| crystal | symmetry | experimental value | theory | volume [Å^3/atom] |
|---|---|---|---|---|
| HfPtS4 (hafnium platinum sulfide) | C2/m | - | PET-OMat-S+D3(BJ) (machine-learned potential) | 20 |
| Hg2ZnSTe2 | Imm2 | - | Stillinger-Weber (force field) | 29 |
| scheelite-type BaWO4 | I41/a | - | r2SCAN | 17 |
| CoCuGe2 | Pmn21 | - | r2SCAN | 14 |
| TiTa3O8 (titanium tantalum oxide) | P2/m | - | PBE | 12 |
| ScIn3N4 | Pm-3m | - | PBE | 13 |
| B2 NiAl | - | volume 11.96 Å³/atom (diffraction) | PBE | 12 |
| InGa4AsP4 | I-4 | - | PET-OMat-S+D3(BJ) (machine-learned potential) | 22 |
| In2SbAs | P-4m2 | - | r²SCAN+rVV10 | 31 |
| WMo3 intermetallic | R-3m | - | PBE | 16 |
| HgZn4S3Te2 | R3m | - | PET-OMAD-S (machine-learned potential) | 24 |
| sulvanite-type Cu3TaSe4 | - | - | PBEsol | 22 |
| SnGeSe4 | P2/m | - | LDA | 23 |
| NaI | F-43m | NaI (Fm-3m): volume 33.90 Å³/atom (diffraction) | RPBE | 49 |
| Hg2ZnTe3 (mercury zinc telluride) | Imm2 | - | r2SCAN | 33 |
| AlMo intermetallic | Cmmm | - | PBE | 15 |